DFT results

ordered Sn$_{0.125}$Ge$_{0.875}$ (Pmm2) / r2SCAN / formation energy 0.03 eV/atom
cubic strontium titanium oxide, at 2 GPa / PBE (remark: doubtful) / hole mass (harmonic mean over directions) 1.112 m_e
ordered Ge$_{0.3125}$Si$_{0.6875}$ (Pm), -0.5% biaxial strain in the (001) plane / PBE0@PBE / calculated smallest direct gap 1.710 eV
Sb$_{2}$Te (Cmce), at 6 GPa / r2SCAN+rVV10 / density of states within about 0.4 eV of the Fermi level 0.394 states/eV per atom
Tl$_{3}$AsS$_{3}$ (R3m) / PBE / electron effective mass 0.33 m_e
Cd4Mg2S3Se3 (P-3m1) / RPBE (remark: doubtful: the gap is so narrow that the bands may be crossed or inverted) / calculated band gap 0.05 eV
W$_{2}$VCN$_{2}$ (Cm), -1.5% biaxial strain in the (010) plane / PET-MAD-S 1.6 (machine-learned potential) / energy relative to the unstrained cell 9.164 meV/atom / mean in-plane stress, positive in tension -10.12 GPa
Sn4S5Se3 (P3m1), +2% biaxial strain in the (0001) plane / GLLB-SC / calculated smallest direct gap 1.395 eV [observed: unstrained SnS1.25Se0.75 (alloy, P-3m1): optical gap = 1.71 eV (300 K, piezoreflectance)]
InAlO$_{3}$ (indium aluminum oxide) (R3c) / PBEsol / electron effective mass 0.29 m_e
BaSrZr2O6 (Amm2), +3% biaxial strain in the (100) plane / PBEsol / volume 15.0 Å³/atom
indium gallium zinc oxide (R3m), -1% biaxial strain in the (0001) plane / PBE / calculated band gap 1.37 eV [observed: unstrained InGaZnO4 (R-3m): band gap = 3.27 eV (powder, optical gap)]
Ba$_{2}$HgZnO$_{4}$ (barium mercury zinc oxide) (P4/mmm), -1% biaxial strain in the (001) plane / HSEsol / calculated band gap 0.51 eV